| crystal | space group | system | theory | remark | E_vac − E_VBM [eV] | lab value |
|---|---|---|---|---|---|---|
| LuInO3 | R-3 | (10-11) surface, 9.2 Å film | r2SCAN+D3(BJ) | - | 5.26 | - |
| Al3As2Bi(100) | #119 | d_slab = 4.2 Å | LAK | - | 4.72 | - |
| ordered Hf0.5Zr0.5PCl | #6 | atomically thin sheet, 1L nanosheet | LDA | doubtful | 6.73 | - |
| potassium chloride (KCl) | - | (001) slab, d_slab = 12.5 Å | GGA-PBE | - | 6.16 | KCl (Fm-3m): ionisation energy = 8.6 eV (slow-electron absorption) |
| titanium dioxide (TiO2) | #62 | (001) slab, d_slab = 4.5 Å | WC | - | 6.21 | TiO2 (P42/mnm): ionisation energy = 7.36 eV (single crystal, (001) face, photoelectron spectroscopy) |
| Sn2SiGe3 | Cm | (010) surface, 6.3 Å film, hydrogen-capped | GGA-PBEsol | - | 4.63 | - |
| cubic barium yttrium tantalate(110) | - | d_slab = 8.9 Å | GGA-PBE | - | 5.30 | - |
| rhombohedral chromium(III) chloride | #148 | atomically thin sheet, 1L nanosheet | LDA | - | 6.38 | - |
| MnBi2Se2Te2 | #166 | atomically thin sheet, 1L nanosheet | LDA | - | 4.85 | - |
| ordered NaMgSb0.5As0.5(110) | #51 | d_slab = 4.5 Å | GGA-PBEsol | - | 3.71 | - |
| Al3PN2(110) | #36 | d_slab = 10.1 Å | GGA-PBE | - | 5.62 | - |
| ordered Hg0.5Zn0.5S(11-20) | #160 | d_slab = 7.9 Å | r²SCAN | - | 6.12 | - |
| MgCd2C3N6(010) | #12 | d_slab = 10.3 Å | r²SCAN | - | 5.12 | - |
| SnPtS4 | C2/m | sheet, 2 layers | GGA-PBEsol | - | 6.17 | - |
| Bi2Te2Se | #166 | atomically thin sheet, 1L nanosheet | LDA | - | 5.53 | - |
| cubic strontium fluoride(111) | - | d_slab = 10.2 Å | WC | - | 7.31 | SrF2 (Fm-3m): ionisation energy = 10.96 eV (printed as work function, Fermi energy plus half the gap) |